DFT results

formula  space group  system  functional  remark  result  experiment
monoclinic NaMnO2  P2/c  uniaxial strain ε = -1.5% along [001]  hybrid DFT (HSE06)  -  calculated bandgap 3.38 eV  -
trigonal V6TeSe  P3  -  MACE-MPA-0 (machine-learned potential)  -  polycrystalline transverse sound velocity 2.603 km s⁻¹; Debye temperature (elastic) 361.6 K  -
Mg2RhAl3  R-3m  at 20 GPa  hybrid DFT (HSE06)  -  V/N 14.4 Å3/atom  -
IrMgIn3  Pm-3m  -  OFR2  doubtful: it includes the strain energy of another functional's geometry  E_form 0.02 eV per atom  -
MoWCu2Rh2  Imm2  -  PET-OMat-S (machine-learned potential)  without LO-TO splitting  ω_max(Γ) 401 cm-1  -
monoclinic Pb3SnSeSTe2  Cm  -  r2SCAN+rVV10  doubtful: it includes the strain energy of another functional's geometry  ΔE relative to the Pm ordered structure (40% unlike pairs) -2.959 meV atom⁻¹  -
orthorhombic BaSi2  Pnma  at 2 GPa  PET-OMat-S (machine-learned potential)  -  V/N 27.9 Å3/atom  BaSi2 (Pnma) at ambient pressure: volume 29.03 Å³/atom (diffraction)
Ti2Co3Si  P63/mmc  -  MACE-MPA-0 (machine-learned potential)  -  c44 45.04 GPa; polycrystalline Poisson's ratio ν (Hill average) 0.331; longitudinal wave speed cL in a polycrystal 6.698 km s⁻¹; polycrystalline transverse sound velocity 3.363 km s⁻¹; Debye temperature (elastic) 486.9 K  -
tetragonal Cs2N3I  P4/mbm  -  DFT (PBEsol)  -  K0 15 GPa  -
tetragonal Fe4IrRhSi2  P-4m2  -  DFT (r2SCAN)  -  total magnetic moment per atom 1.28 Bohr magnetons per atom  -
tetragonal CaCdO2  P4/mmm  -  DFT (PBEsol)  -  E_form -2.09 eV per atom  -
tetragonal Mo3P2  P4/mbm  -  rev-vdW-DF2  -  N(E) within ~0.2 eV of EF 0.780 states/eV per atom  -